Calculated properties

We ran optB88-vdW on the (001) surface plane of Ni2Fe (space group P2/m, monoclinic) (12.1 Å thick film) and found that its theoretical band gap is 0.0 eV.
We ran HSE06@PBE on a sheet of PbBr2 (space group R-3m) (3 layers) and found that its theoretical band gap is 3.4 eV. Experimentally, bulk PbBr2 (Pnma) has a band gap of 4.1 eV (8 K, two-photon excitation spectroscopy).
When a (001) thin film of manganese monoboride (MnB) (thickness ≈ 8 Å, Cr substituted for the outermost Mn) is calculated with r²SCAN, the theoretical band gap is 0.0 eV.
When Hg2MgTe3 (space group I-4m2, tetragonal) is calculated with LAK, the theoretical band gap is 0.5 eV.
We ran PBE+D3(BJ) on Mg2SiGeO6 (space group Cm) and found that its theoretical band gap is 3.5 eV.
When the (100) surface plane of PdNiLi4As4 (space group C2/m, monoclinic) (18.9 Å thick film) is calculated with PBEsol, the theoretical band gap is 0.0 eV.
When the (100) surface of theta-Al2Cu (space group I4/mcm) (12.2 Å film) is calculated with PBE, the theoretical band gap is 0.0 eV. Measurements on bulk Al2Cu (Al2Cu type, I4/mcm) find a band gap of 0 eV (a metal, no gap).
We ran PBE on the (010) surface of SnGe2N4 (space group P21/m) (4.8 Å film) (remark: doubtful: the gap is so narrow that the bands may be crossed or inverted) and found that its theoretical band gap is 0.1 eV.
We ran PBE on the (001) surface plane of indium(I) iodide (InI) (space group Cmcm, orthorhombic) (7.0 Å thick film) and found that its theoretical band gap is 1.9 eV.
We ran LDA on a 2D slab of arsenic trisulfide (As2S3) and found that its theoretical band gap is 2.0 eV.
When the (100) surface plane of AgCo3 (space group Pmmn, orthorhombic) (8.2 Å thick film) is calculated with PBE, the theoretical band gap is 0.0 eV.
We ran vdW-DF-cx on a sheet of BN (space group P-6m2) (1 layer) and found that its theoretical band gap is 4.5 eV. In experiments on BN (P-6m2), the optical gap is 5.83 eV (film, 1 layer, UV-vis absorption).